| compound | space group | case | theory | remark | result | lab value |
|---|---|---|---|---|---|---|
| (110) RuRh₃ surface | P4/mmm, No. 123 | 3.8 Å slab | DFT-PBEsol | - | surface energy γ 2.98 J m⁻² | - |
| LaPtI | P3̄m1, No. 164 | - | rVV10 | - | formation energy -1.49 eV atom⁻¹ | - |
| (010) Ti₆WAl₅ surface | Cmmm, No. 65 | 12.3 Å slab | DFT-PBEsol | - | surface energy γ 1.90 J m⁻² | - |
| (100) Cs₂AgCuBr₆ surface | I4/mmm, No. 139 | 7.4 Å slab | DFT-r2SCAN | - | E_vac − E_VBM 6.50 eV | - |
| MgAu₆Zn₅ | C2/m, No. 12 | - | vdW-DF-cx | - | electronic DOS in a window of about ±0.4 eV centered on the Fermi energy 0.242 states/eV per atom | - |
| Rh₃Co₅ | P2/m, No. 10 | - | SevenNet-0 (machine-learned potential) | - | bulk modulus K 177 GPa | - |
| (110) Mg₄MnPd₅ surface | P4/mmm, No. 123 | 6.4 Å slab | r²SCAN+rVV10 | not the ground state | WF 4.16 eV | - |
| (010) BaScAuTe₃ surface | P2₁/m, No. 11 | 13.0 Å slab | mBEEF | - | conduction band minimum below the vacuum level 3.64 eV | - |
| Cd₂ZnSSe₂ | P3m1, No. 156 | neutral sulfur vacancy defect (Vac(S)) (next to 1 Cd and 3 Zn), 36-atom supercell | DFT-PBEsol | - | calculated largest energy gap near the Fermi level 0.944 eV; calculated highest occupied to lowest unoccupied eigenvalue gap 0.944 eV | - |
| (001) rock-salt SrPo surface | - | 6.8 Å slab | v2-sregTM | - | conduction band minimum below the vacuum level 2.59 eV | - |
| Rb2NaIrCl6 | P-3m1 | - | HSEsol | - | calculated minimum vertical band gap 3.692 eV | - |
| Ca2ZnGa3Al4 | P-4m2 | neutral Ga interstitial, 30-atom cell | DFT (LDA) | - | electronic DOS in a window of about ±0.4 eV centered on the Fermi energy 0.294 states/eV per atom | - |
| Te₂O₂SeS | Pm, No. 6 | - | SCAN0 | - | calculated band gap 3.11 eV | - |
| D019 WIr3 | P63/mmc | - | DFT-r2SCAN | - | lattice parameter a 5.509 Å; c 4.397 Å | a = 5.499, c = 4.394 Å (powder, time-of-flight neutron diffraction) |
| ReGe₅N₆O₃ | P1, No. 1 | well-separated dopants | r²SCAN+rVV10 | doubtful: it includes the strain energy of another functional's geometry | defect pairing energy (negative when pairing is favourable) -0.088 eV | - |
| (010) ordered BeHg₀.₅Zn₀.₅S₂ surface | Cm, No. 8 | 9.2 Å slab | r²SCAN+D4 | - | E_vac − E_VBM 6.12 eV | - |
| (100) HfNiGe₂ surface | Pmn2₁, No. 31 | 7.8 Å slab | DFT-PBEsol | - | surface energy γ 1.46 J m⁻² | - |
| (010) La₂WN₄ surface | Fddd, No. 70 | 13.3 Å slab | BEEF-vdW | - | conduction band minimum below the vacuum level 3.29 eV | - |
| ordered Sn₀.₈₇₅Ge₀.₁₂₅O | P4mm, No. 99 | substitutional aluminum on the tin site (Al(Sn)) (site 3 of 5), substituted fraction x = 1/14 | rev-vdW-DF2 | - | substitution energy E_sub -1.34 eV | - |
| Ti₈C₅ | R3̄m, No. 166 | substitutional platinum on the titanium site (Pt(Ti)) (3-fold site), substituted fraction x = 1/16 | DFT-HSE06 | - | electronic DOS in a window of about ±0.4 eV centered on the Fermi energy 0.371 states/eV per atom | - |
| (112̄0) wurtsalt ZnZrN₂ surface | P3m1, No. 156 | 9.8 Å slab | DFT-r2SCAN | - | E_vac − E_VBM 4.47 eV | - |
| (101̄0) Tl₂ZrF₆ surface | P3̄m1, No. 164 | 15.8 Å slab | DFT-r2SCAN | - | E_vac − E_VBM 7.40 eV | - |
| CdCoOS | P4/nmm | (101) surface, 10.2 Å film | DFT (LDA) | - | WF 5.02 eV | - |
| ordered GeSb₂S₀.₅Te₃.₅ | Cm, No. 8 | neutral antimony vacancy defect (Vac(Sb)) (site 2 of 4), 42-atom host supercell, chemical potentials taken from the elemental phases | r²SCAN+rVV10 | doubtful: it includes the strain energy of another functional's geometry | defect formation enthalpy ΔH_f 1.24 eV | - |